Calculated properties

Q: What does GGA-PBEsol give for NaCu2PSeS3 (space group Cm)?
A: The formation enthalpy is -0.46 eV per atom.

Q: What does PET-OMat-S (machine-learned potential) give for wurtzite BP (space group P63mc) (-1.6% uniaxial strain along [11-20])?
A: The average volume per atom is 11.6 A^3/atom.
Experimentally, unstrained BP (F-43m) has a volume of 11.77 Å³/atom (diffraction).

Q: What does r2SCAN meta-GGA give for the Ni-Cu compound NiCu4 (space group I4/m) (+2.4% biaxial strain in the (001) plane, other dimensions held) (remark: without LO-TO splitting)?
A: The highest phonon wavenumber at q = 0 (without LO–TO splitting) is 220 cm-1.

Q: What does HSE06 hybrid DFT give for Sc3C2 (space group R-3c)?
A: The average DOS within approximately ±0.2 eV of the Fermi level is 0.543 states/eV per atom.

Q: What does HSE06 hybrid DFT give for the cesium gold bromide Cs2AuBr (space group P4/mmm)?
A: The theoretical smallest direct gap is 3.280 eV.

Q: What does GGA-PBEsol give for La2Rh4NiPtB2 (space group I4/mmm)?
A: The formation enthalpy is -0.67 eV per atom.

Task: estimate the r2SCAN meta-GGA result for the zirconium platinum gallium antimonide Zr2Pt2GaSb (space group I-42d) (+0.8% uniaxial strain along [110]).
Answer: average volume per atom 20.8 A^3/atom

Q: What does PET-MAD-S 1.6 (machine-learned potential) give for ZrNbGe2Sb2 (space group P4mm)?
A: The bulk modulus B is 97 GPa.

Q: What does vdW-DF-C09 give for the ruthenium oxide RuO4 (space group I-42m) (at 6 GPa)?
A: The theoretical smallest direct gap is 1.809 eV.

Task: estimate the SCAN result for the Sc-Ru-Al compound Sc2RuAl (space group P4/mmm) (at 1.5 GPa).
Answer: average volume per atom 17.6 A^3/atom

Task: estimate the r2SCAN+D3(BJ) result for KBrF2 (space group P6_3/mmc).
Answer: formation enthalpy -1.96 eV per atom

Q: What does SOGGA give for the calcium aluminum oxide Ca3AlO (space group Pm-3m) (-1% uniaxial strain along [110]) (remark: doubtful: the k-mesh, or the interpolation on it, may be too coarse)?
A: The average volume per atom is 21.8 A^3/atom.

Q: What does HSE06 hybrid DFT give for β-PbO2 (space group P4_2/mnm) (+1% biaxial strain in the (110) plane)?
A: The theoretical smallest direct gap is 0.313 eV, the energy relative to the unstrained structure is 3.509 meV atom⁻¹ and the average in-plane stress (σ_xx + σ_yy)/2 (tensile > 0) is 3.963 GPa.

Q: What does r2SCAN meta-GGA give for the V-Cu-Pd compound VCuPd2 (space group I-4m2)?
A: The average volume per atom is 13.8 A^3/atom.

Q: What does GLLB-SC give for the indium aluminum phosphide InAl3P4 (space group P3m1)?
A: The theoretical smallest direct gap is 2.965 eV.

Q: What does HISS give for CaGeF4 (space group Amm2)?
A: The theoretical energy gap is 5.82 eV.